DFT results

With r2SCAN, we obtain for the monoclinic BiRbO₂(010) surface (C2/c, no. 15) a specific surface energy of 0.18 J/m².
Calculations on the trigonal WMgSiO₆(0001) surface (P312, no. 149) with r2SCAN yield a specific surface energy of 0.67 J/m².
With r2SCAN, we obtain for the (11-23) surface of Fe3CoSi4 (R3) a specific surface energy of 2.19 J/m².
With r²SCAN+rVV10, we obtain for the hexagonal Pt₂Ru(0001) surface (P6₃/mmc, no. 194) a specific surface energy of 1.93 J/m².
With r2SCAN, we obtain for monoclinic IrSrBa₂O₆ (C2/m, no. 12) an atomic volume of 15.7 Å³ per atom. In experiments on IrSrBa2O6 (R-3m), the volume is 15.63 Å³/atom (298 K, diffraction).
Calculations on the (01-18) surface of Zn2P2Se6 (R-3) with r2SCAN yield a specific surface energy of 0.10 J/m².
Calculations on Hf3Au2B4 (P-3m1) with r2SCAN yield a calculated E_gap of 0.00 eV.
Calculations on the orthorhombic Co₃KO₆(001) surface (Cmcm, no. 63) with r2SCAN yield a specific surface energy of 0.41 J/m².